{"compound": "Mn5Si3-type pentaniobium trisilicide", "experimental value": "Nb5Si3 (I4/mcm): volume 15.91 Å³/atom (diffraction)", "method": "r2SCAN", "volume per atom [A^3/atom]": 16.2}
{"compound": "tetragonal Ba₂ScO₄", "space_group": "#139", "method": "TM", "volume per atom [A^3/atom]": 16.5}
{"compound": "trigonal Hf₃SnS₇Se", "space_group": "#156", "method": "MACE-MPA-0+D3(BJ) (machine-learned potential)", "volume per atom [A^3/atom]": 22.1}
{"compound": "tetragonal TaTi₄W₅", "space_group": "#123", "method": "PET-MAD-S 1.6 (machine-learned potential)", "volume per atom [A^3/atom]": 16.2}
{"compound": "Cu2ZnSiTe2Se2", "space_group": "Fmm2", "system": "at 8 GPa", "method": "PET-OMAD-S (machine-learned potential)", "volume per atom [A^3/atom]": 21.2}
{"compound": "cubic Mg₂Pd₆B", "space_group": "#225", "system": "+1.5% uniaxial strain along [110]", "method": "MS-PBEl", "volume per atom [A^3/atom]": 14.5}
{"compound": "monoclinic NbW₂Mo₈", "space_group": "#12", "system": "-2.4% biaxial strain in the (010) plane", "method": "SevenNet-0 (machine-learned potential)", "volume per atom [A^3/atom]": 16.0}
{"compound": "orthorhombic Zr₃C₂N", "space_group": "#71", "method": "PET-OMAD-S (machine-learned potential)", "volume per atom [A^3/atom]": 12.4}
{"compound": "orthorhombic ordered Si₀.₅Ge₀.₅", "space_group": "#51", "method": "PET-MAD-S 1.6 (machine-learned potential)", "volume per atom [A^3/atom]": 21.4}
{"compound": "UPt4B", "space_group": "P6/mmm", "system": "+1% biaxial strain in the (11-20) plane", "method": "PET-OMat-S (machine-learned potential)", "volume per atom [A^3/atom]": 16.7}
{"compound": "rhombohedral AgSb₂S₄", "space_group": "#166", "method": "rev-vdW-DF2", "volume per atom [A^3/atom]": 22.1}
{"compound": "tetragonal Bi₃O₄Cl", "space_group": "#123", "experimental value": "Bi3O4Cl (C2/c): volume 18.66 Å³/atom (293 K, diffraction)", "method": "AM05", "volume per atom [A^3/atom]": 17.4}